Computed values

LiAgGa2 (space group Fm-3m, cubic), on the lattice of LiPdGa2 / vdW-DF2 (remark: without LO-TO splitting) / highest Γ-point phonon frequency 257 cm^-1
CuAlCr4S8 (space group F-43m), -2% biaxial strain in the (111) plane / PBEsol / DOS near E_F (about ±0.4 eV) 0.164 states/eV per atom / spin polarization near the Fermi level 25.36 % / highest spin magnetic moment among all atomic sites 2.828 μB / strain energy 7.998 meV atom⁻¹ / average in-plane normal stress (+ tensile, − compressive) -3.685 GPa [expt.: unstrained CuAlCr4S8 (F-43m): ordered moment = 2.2 μB (for Cr, 2 K, powder neutron diffraction)]
willemite-II Si3N4 / PBE0@PBE / theoretical minimum direct energy gap 6.439 eV [expt.: Si3N4 (Fd-3m): band gap = 5.05 eV]
WZ GaAs, -0.75% uniaxial strain along [0001] / PW91 / frequency of the lowest Γ-point optical mode (negative values denote imaginary frequencies) 55.47 cm^-1
SiGeO4 (space group Pmn21) / RPBE (remark: doubtful: it includes the strain energy of another functional's geometry) / formation energy -1.8 eV atom⁻¹
spinel V3O4, +2.4% biaxial strain in the (001) plane / MACE-MPA-0 (machine-learned potential) / volume per atom 12 Å^3/atom
AgI (space group Fm-3m, cubic), -0.8% biaxial strain in the (001) plane / PBEsol / strain energy 0.877 meV atom⁻¹ / average in-plane normal stress (+ tensile, − compressive) -0.665 GPa
Fe2Ru3Ni3 (space group Pmmm), -2.4% uniaxial strain along [010] / PBE / DOS near E_F (about ±0.2 eV) 1.077 states/eV per atom / spin polarization near the Fermi level 1.04 % / highest spin magnetic moment among all atomic sites 2.378 μB
Ba2SrSn3O9 (space group P4/mmm, tetragonal) / PBE / volumetric mass density 6.666 g/cc / mean nearest-neighbour distance 2.241 Å / cell length a 4.153 Å / lattice parameter c 12.46 Å / average Sn-site bond length (5 nearest neighbors) 2.073 Å
Pb5C4Ge (space group R3m) / SCAN / DOS near E_F (about ±0.2 eV) 0.175 states/eV per atom
GaAlS3 (space group Cm, monoclinic) / SCAN (remark: doubtful) / reciprocal of the direction-averaged inverse hole effective mass 1.084 m₀
lonsdaleite (C) / PBE0@PBE / theoretical minimum direct energy gap 6.964 eV [expt.: C (Fd-3m): smallest direct gap = 7.3 eV (ultraviolet reflectance with Kramers-Kronig analysis)]